Compound & Symmetry & Case & observed & Theory & Remark & Result \\
\hline
CdCo3N & Pm-3m & - & - & r²SCAN & - & magnetic moment 0.76 μ_B/atom \\
Cd3NCl2I & Pm & - & - & r²SCAN+rVV10 & - & lowest zone-centre optic mode frequency (negative when imaginary) 16.10 cm-1 \\
Mg3BN3 & P63/mmc & -0.5% biaxial strain in the (11-20) plane & - & PBEsol & without LO-TO splitting & ω_max(Γ) 1816 cm-1 \\
GeSiC3 & R-3m & - & - & rev-vdW-DF2 & - & average volume per atom 10.5 Å³ per atom \\
Ti2BaN3 & Immm & - & - & HSE06 & - & lowest zone-centre optic mode frequency (negative when imaginary) 139.2 cm-1 \\
Pt2Co3Cu & P2/m & - & - & EAM (force field) & - & average volume per atom 12.2 Å³ per atom \\
γ'-MoC & P63/mmc & at 8 gigapascals & - & SCAN+rVV10 & - & average volume per atom 10.1 Å³ per atom \\
Cd4Ba4SiGe3 & I4mm & - & - & PBEsol & - & elastic constant C44 18.77 GPa; Hill-averaged Poisson ratio 0.241; isotropic aggregate V_P 3.320 km s⁻¹; transverse sound velocity v_t of the polycrystalline aggregate 1.939 km s⁻¹; θ_D from the mean sound velocity 211.7 K \\
InAu2Hf & Fm-3m & - & volume = 17.28 Å³/atom (diffraction) & SevenNet-l3i5 (machine-learned potential) & - & average volume per atom 19.6 Å³ per atom \\
MgCdTe2 & P-4m2 & +2.4% biaxial strain in the (001) plane & - & evGW0@r²SCAN & - & theoretical energy band gap 2.63 eV \\
Bi2SeO6 & Ccce & - & - & r²SCAN & - & average volume per atom 13.9 Å³ per atom \\
Zr2SSe3 & Pm & - & - & rVV10 & - & lowest zone-centre optic mode frequency (negative when imaginary) 63.59 cm-1 \\
CoLaSr & Cmcm & - & - & LDA & - & average volume per atom 28.0 Å³ per atom \\
AgAuRhY & Pmmm & - & - & MACE-MPA-0 (machine-learned potential) & - & bulk elastic modulus 115 GPa \\
Mg2SrBa3P4 & Cm & - & - & r²SCAN & - & formation energy from the elements -1.22 eV atom⁻¹ \\
Ga5AgSc3 & P-62m & - & - & r²SCAN & - & electron-phonon resistivity at 300 K 69.1 micro-ohm cm \\
Ga2Pt2CaSr & P-3m1 & - & - & HSE06 & - & formation energy from the elements -0.89 eV atom⁻¹ \\
Na2CsNbO4 & I-42m & -1% biaxial strain in the (001) plane & - & PET-OMAD-S (machine-learned potential) & - & lowest zone-centre optic mode frequency (negative when imaginary) 91.50 cm-1 \\
Ni3Rh2 & Immm & - & - & optB88-vdW & - & magnetic moment 0.42 μ_B/atom \\
CuFrS & Cmcm & - & - & PBEsol & - & bulk elastic modulus 18 GPa \\
Ga2Sc6C & Fm-3m & - & - & r²SCAN & - & formation energy from the elements -0.61 eV atom⁻¹ \\
HgCdSe2 & P4/mmm & - & - & PBEsol & - & average volume per atom 22.5 Å³ per atom \\
In2S2Te & R3m & - & - & rVV10 & - & density of states within about 0.2 eV of the Fermi energy 0.287 states/eV per atom \\
MgSnSiO5 & Cc & - & - & r²SCAN & doubtful & harmonic mean of the directional hole effective masses 3.350 m0 \\